DFT results

compound	space group	system	observed	method	remark	result
PdCu	P-6m2	-	PdCu (Pm-3m): volume 13.34 Å³/atom (diffraction)	LDA	-	volume 12.7 Å³/atom
Ag2CO3	P21/m	+1.5% biaxial strain in the (010) plane	unstrained Ag2CO3 (monoclinic, P21/m): band gap 2.36 eV (powder, UV-vis diffuse reflectance)	HSE	-	calculated band gap 2.13 eV
Au2Nb3	I4/mmm	-	a = 3.38, c = 15.18 Å (diffraction)	r²SCAN	-	lattice constant a 3.402 Å; lattice constant c 15.29 Å; density 12.63 g/cm³; mean distance to the nearest neighbour 2.845 Å
KRbMgZn2Se4	Cm	-	-	r²SCAN	doubtful	hole mass (harmonic mean over directions) 1.125 m_e
HgZn3Se4	P-43m	on the lattice of HgZn3S4	-	GGA-PBEsol	doubtful	mean electronic relative permittivity 8.341; long-wavelength refractive index (mean over directions) 2.888
Bi3Sc3Cd3SeS2	Cm	-	-	BEEF-vdW	-	volume 33.7 Å³/atom
VAgMgO4	I-4	-	-	GGA-PBEsol	-	energy of formation -2.01 eV/atom
Al3BN2Sb2	Cm	-	-	LDA	-	density of states within about 0.2 eV of the Fermi level 0.226 states/eV per atom
CdZn2SeTe2	P2	+1.2% uniaxial strain along [010]	-	r²SCAN	-	energy relative to the unstrained cell 0.780 meV/atom; uniaxial stress, positive in tension 0.814 GPa
NaAl2S3I	Cm	-	-	mBEEF	doubtful: the cell may not be fully relaxed	volume 26.6 Å³/atom
PtPd3Ti4Ge4	P-43m	-	-	r²SCAN	-	energy of formation -0.75 eV/atom
CdGa2O4	P-42m	-	-	r²SCAN	-	lowest optical phonon at the zone centre (negative if imaginary) 86.84 cm⁻¹
Ba2Mg3Al	R-3m	-	Ba2Mg3Al (P63/mmc): volume 29.41 Å³/atom (293 K, diffraction)	r2SCAN+SOC	-	volume 31.6 Å³/atom
Ti3SiN2	P63/mmc	-	-	HSE	-	density of states within about 0.4 eV of the Fermi level 0.296 states/eV per atom
CuNiIr	P3m1	-	-	LDA	doubtful: it includes the strain energy of another functional's geometry	energy of formation 0.12 eV/atom
CoMn2Ge	F-43m	uniaxial strain ∥ [001]: +1.5%, transverse dimensions constant	-	GGA-PBEsol	doubtful	calculated band gap 0.00 eV
TaCa2RbO5	Immm	-	-	LDA	doubtful: it includes the strain energy of another functional's geometry	energy of formation -3.17 eV/atom
Al2CuNiPt2Ti2	P-4m2	-	-	LAK	-	density of states within about 0.2 eV of the Fermi level 0.571 states/eV per atom
Co8RhNi	P4/m	-	-	r²SCAN	-	net moment 1.67 μB/atom
MgAgBi	P63mc	-	-	HSE	-	density of states within about 0.2 eV of the Fermi level 0.175 states/eV per atom; shear modulus (Hill average) 9.74 GPa; Young's modulus (Hill average) 27.57 GPa; elastic constant C11 72.47 GPa; elastic constant C12 61.23 GPa; elastic constant C13 33.97 GPa
Ir2TaZr	Pm	-	-	GGA-PBEsol	-	phonon-limited resistivity at 300 K 29.3 μΩ cm
ZnNiCoZr	F-43m	-	-	HSE	-	lowest optical phonon at the zone centre (negative if imaginary) 167.2 cm⁻¹
Au3AgLi4Se4	C2/m	-	-	SevenNet-l3i5 (machine-learned potential)	-	bulk modulus 30 GPa
Cu3RhMg4	P4/mmm	-	-	WC	-	density of states within about 0.2 eV of the Fermi level 0.428 states/eV per atom